| Crystal | Symmetry | experimental value | Theory | Result |
|---|---|---|---|---|
| CuTi2Se4 | C2/m | - | r2SCAN meta-GGA | 46 component of the elastic stiffness tensor in Voigt notation -14.8 GPa |
| Rb2TlBr5 | I4mm | - | HSE06 hybrid DFT | theoretical band gap E_g 2.11 eV |
| NiTe | R-3m | - | r²SCAN+rVV10 | nickel 3d occupation number per atom 8.9; E_F-referenced center of mass of the occupied Ni 3d partial DOS -1.99 eV; tellurium 5s occupation number per atom 1.8; E_F-referenced center of mass of the occupied Te 5s partial DOS -11.87 eV; tellurium 5p occupation number per atom 4.3; E_F-referenced center of mass of the occupied Te 5p partial DOS -3.71 eV |
| Cu3SbS3 | P2_1/c | Cu3SbS3 (phase not stated): band gap = 1.83 eV (approximate value) | HSE06 hybrid DFT | theoretical band gap E_g 1.76 eV |
| C12H12AgN3O5 | P-1 | - | r²SCAN + spin-orbit coupling | VB spin splitting 0.00 meV; k-linear spin-splitting coefficient of the valence band 0.00 eV Å; conduction-electron spin splitting 0.00 meV; conduction band spin splitting parameter α_c 0.00 eV Å |
| La2NiPuO8 | P-1 | - | r²SCAN+U | m*_DOS (electrons) 1.1 m_e; effective density of states in the conduction band at 300 K 2.8e+19 per cm³; separation between the lowest conduction band and the next one of the same spin 0.44 eV; energy separation to the opposite-spin conduction band minimum 0.40 eV; m_h* 4.4 m_e; hole DOS mass m_dh 5.7 m_e |
| Y6Au2Se3S | C2/m | - | r2SCAN meta-GGA | 46 component of the elastic stiffness tensor in Voigt notation -9.9 GPa |
| Zr3CuAl3Ge2 | P-62m | - | r2SCAN meta-GGA | L* value 79; colour parameter a* -4; CIE b* 3; metric chroma C*_ab 5 |
| CuCoF4 | I4/mcm | - | HSE06 hybrid DFT | theoretical band gap E_g 3.88 eV |
| BaAgGa2Si | Imm2 | - | r2SCAN meta-GGA | incompressibility 60 GPa |
| Mg3Zr5 | Pmm2 | - | r2SCAN meta-GGA | absorption cross section per unit volume of a small sphere in water from 400 to 700 nm 15 μm²/μm³; absorption cross section per unit volume of a small sphere in water from 700 to 1350 nm 4.0 μm²/μm³ |
| CdSeCl | P2/m | - | r²SCAN+rVV10 | E(VB) − E(VB−1) 0.15 eV |
| Ti8CN2 | C2/m | - | r2SCAN meta-GGA | 46 component of the elastic stiffness tensor in Voigt notation -6.2 GPa |
| MgAg8Ga2 | C2/m | - | r2SCAN meta-GGA | silver 4d occupation number per atom 9.8; E_F-referenced center of mass of the occupied Ag 4d partial DOS -5.14 eV; gallium 4s occupation number per atom 1.4; E_F-referenced center of mass of the occupied Ga 4s partial DOS -6.30 eV; gallium 4p occupation number per atom 2.6; E_F-referenced center of mass of the occupied Ga 4p partial DOS -3.48 eV |
| CuC6O4N8H4 | P-1 | - | r²SCAN+rVV10 | mean local plus induced spin moment per Cu atom 1 μB |
| Ba3BiN | P63/mmc | - | r²SCAN shifted to the HSE06 gap + spin-orbit coupling | long-wavelength limit of the optical refractive index n_∞ 3.09; electronic contribution to the dielectric constant 9.56; 589 nm refractive index 3.68; optical anisotropy Δn in the long-wavelength limit 0.139; birefringence at 589 nm 0.134; photon energy at which the direct absorption coefficient reaches 1 μm⁻¹ 1.16 eV |
| BiZnO2I | P2_1/m | - | r²SCAN+rVV10 shifted to the HSE06 gap | refractive index n_b at 589 nm 2.28; index of refraction at 589 nm for light polarized perpendicular to the ab-plane 2.32; refractive index at 589 nm for light polarized along a 2.44 |
| NpSeI | Pmmn | - | r²SCAN+rVV10 shifted to the HSE06 gap | long-wavelength limit of the optical refractive index n_∞ 2.35; electronic contribution to the dielectric constant 5.53; 589 nm refractive index 2.67; optical anisotropy Δn in the long-wavelength limit 0.264; birefringence at 589 nm 0.602; photon energy at which the direct absorption coefficient reaches 1 μm⁻¹ 2.34 eV |
| C2H4N4O3S | P2_1/c | volume = 10.69 Å³/atom (120 K, diffraction) | r²SCAN+rVV10 | atomic volume 10.2 A^3/atom |
| Ca2NiNb2O8 | C2/c | - | r²SCAN+U | magnetic polarization J 0.15 T |
| AgNbWO6 | P-31c | - | r²SCAN + spin-orbit coupling | VB spin splitting 0.00 meV; k-linear spin-splitting coefficient of the valence band 0.00 eV Å; conduction-electron spin splitting 0.00 meV; conduction band spin splitting parameter α_c 0.00 eV Å |
| CaCu3Ge | Cmcm | - | r2SCAN meta-GGA | copper 3d occupation number per atom 9.8; E_F-referenced center of mass of the occupied Cu 3d partial DOS -3.04 eV; germanium 4s occupation number per atom 1.6; E_F-referenced center of mass of the occupied Ge 4s partial DOS -8.76 eV; germanium 4p occupation number per atom 3.7; E_F-referenced center of mass of the occupied Ge 4p partial DOS -2.87 eV |
| ScZrZn4 | Immm | - | r2SCAN meta-GGA | 11 component of the elastic stiffness tensor in Voigt notation 211 GPa; 12 component of the elastic stiffness tensor in Voigt notation 64.0 GPa; 13 component of the elastic stiffness tensor in Voigt notation 54.5 GPa; 22 component of the elastic stiffness tensor in Voigt notation 133 GPa; 23 component of the elastic stiffness tensor in Voigt notation 57.9 GPa; 33 component of the elastic stiffness tensor in Voigt notation 202 GPa |
| Sr3CaI8 | R-3m | - | r²SCAN+rVV10 | iodine 5p occupation number per atom 5.7; centre of gravity of the occupied I 5p states with respect to the top of the valence band -1.22 eV |
| Hf2InN | P63/mmc | - | r2SCAN meta-GGA | reflectance at 450 nm 56 %; reflectance at 550 nm 54 %; reflectance at 633 nm 50 %; reflectance at 650 nm 51 % |
| KNaSrBr4 | Imma | - | r²SCAN+rVV10 shifted to the HSE06 gap | long-wavelength limit of the optical refractive index n_∞ 1.67; electronic contribution to the dielectric constant 2.79; 589 nm refractive index 1.70; optical anisotropy Δn in the long-wavelength limit 0.018; birefringence at 589 nm 0.020; ν_d 36 |
| Y4RhGa3 | Pmm2 | - | r2SCAN meta-GGA | incompressibility 75 GPa |
| ScPS4 | P2_1/c | - | r²SCAN+rVV10 | hole DOS mass m_dh 2.2 m_e; N_v at 300 K 8e+19 per cm³; E(VB) − E(VB−1) 0.11 eV |
| La5PtZn4 | P4/mmm | - | r2SCAN meta-GGA | volume dependence of the magnetic moment, ∂ln m/∂ln V 3.63; B 55.6 GPa |
| CsY(CO3)2 | C2/c | - | HSE06 hybrid DFT | theoretical band gap E_g 6.15 eV |
| C14H15ClHg2I2N2OS | P-1 | - | r²SCAN+rVV10 | shortest H–C distance 1.08 Å; shortest N–C distance 1.28 Å; distance between nearest carbon atoms 1.38 Å; shortest O–S distance 1.52 Å; shortest Hg–C distance 2.05 Å; shortest Hg–Cl distance 2.35 Å |
| Cu2HgMnS4 | I-42m | - | r2SCAN meta-GGA | sulfur 3p occupation number per atom 4.9; E_F-referenced center of mass of the occupied S 3p partial DOS -3.40 eV |